DFT results

Compound	Space group	Theory	Result	lab value
Tl2PbSb	P4/nmm	r²SCAN	crystallographic density Dx 9.84 g/cm³; electronic density of states at the Fermi level N(EF) 0.468 per eV per atom	-
Nb2B2C	R-3m	anisotropic Eliashberg theory in PBEsol	Tc (aniso. Eliashberg) 10.9 K	-
LaFeN2	P3121	r²SCAN	electron density-of-states effective mass 2.74 m_0; effective electron mass mn* in the direction of lowest mass 2.33 m_0; electron effective mass in the heaviest direction 6.53 m_0; energy of the next band above the CBM at the same k-point, relative to the CBM 0.15 eV; hole DOS mass 7.83 m_0; lowest hole effective mass in any crystal direction 3.85 m_0	-
BaAg2SnS4	I222	HSE06 with spin-orbit coupling	ΔE_valley (VBM, HSE06) 0.000 meV	-
MgAg5Zn4	C2221	r²SCAN	crystallographic density Dx 8.56 g/cm³; E_compound − E_competing phases -9 meV per atom; cohesive energy per atom 2.29 eV atom⁻¹; electronic density of states at the Fermi level N(EF) 0.18 per eV per atom	-
Sr3(BO3)2	R-3c	r²SCAN	ε∞ (r2SCAN) 2.96	-
SnGeTe2	R3m	r2SCAN+rVV10	net magnetic moment μ 0.00 μB/atom	-
ordered In0.5Al0.5P	Pna21	r²SCAN	formation energy per atom -0.56 eV atom⁻¹	-
ZnBe(CN2)2	Cm	r²SCAN	crystallographic density Dx 2.89 g/cm³; cohesive energy per atom 5.28 eV atom⁻¹	-
KAg2SbS4	I-42m	r2SCAN, of the electrons alone	birefringence 0.257; refractive index n 2.465	-
YBC	Cmcm	r2SCAN+rVV10	width of the spectral range with hyperbolic behavior 0.00 eV; C* (CIE L*C*h) 11; L* 73; a* value -5; b* component in CIE L*a*b* color space 10; lowest plasma energy Ep over electric-field directions 3.32 eV	-
Cu2HgI4	I-4	r2SCAN+D4	closest approach in energy of the top valence band to the next lower band around the VBM 0.00 eV; lowest hole effective mass in any crystal direction 1.13 m_0; highest hole effective mass in any crystal direction 1.20 m_0; separation ΔE between the top valence band and the next lower band at the hole band edge 0.00 eV; m*_max (electrons and holes, all directions) 1.20 m_0; heavier of the conduction- and valence-band DOS masses 2.33 m_0	-
Ba2Sn	Pnma	r2SCAN+rVV10	highest hole effective mass in any crystal direction 1.32 m_0; separation ΔE between the top valence band and the next lower band at the hole band edge 0.23 eV; minimum energy separation to the next conduction band for states near the CBM 0.50 eV; closest approach in energy of the top valence band to the next lower band around the VBM 0.06 eV; max(⟨me*⟩, ⟨mh*⟩) 0.39 m_0; e–h directional contrast 3.2	-
Tl2Te3	Pbam	r²SCAN	calculated bandgap 0.16 eV	Tl2Te3 (C2/c): band gap 0.68 eV
Ga2I3	R-3	r2SCAN+rVV10	formation energy per atom -0.44 eV atom⁻¹	-
NaPd3H	Pm-3m	PBEsol, quasi-harmonic to first order	PBEsol coefficient of linear thermal expansion (CLTE) at room temperature, averaged over the three axes 22.7 ×10⁻⁶ K⁻¹; PBEsol Grüneisen parameter γ at room temperature 2.68; PBEsol temperature derivative of pressure at constant volume at room temperature 7.89 MPa/K	-
Hg2AlSBr2	C2/m	r2SCAN+rVV10	net magnetic moment μ 0.00 μB/atom	-
CaRu2As2	I4/mmm	r²SCAN	atomic volume 18.1 A^3/atom	-
La2CCl	P63/mmc	r²SCAN	net magnetic moment μ 0.00 μB/atom	-
BaBeSiO4	Cm	r²SCAN	ε_inf 2.82; lowest optical phonon frequency at Γ 59 cm^-1; maximum zone-center phonon frequency with LO-TO splitting 1064 cm^-1	-
Cs2AuF	Pmmm	r2SCAN+rVV10	calculated bandgap 1.69 eV	-
(H3O)NO3	R3	BSE on r2SCAN	linear dichroism at the N 1s absorption edge 21.876 Mb; E_CBM − E_peak for the first N K-edge XANES peak (BSE) 7.1 eV	-
ScBe5	P6/mmm	r²SCAN	minimum over directions of the r2SCAN phonon-limited resistivity ρ at room temperature 8.09 micro-ohm cm	-
SnI2	C2/m	HSE06	calculated bandgap 2.17 eV	band gap 2.4 eV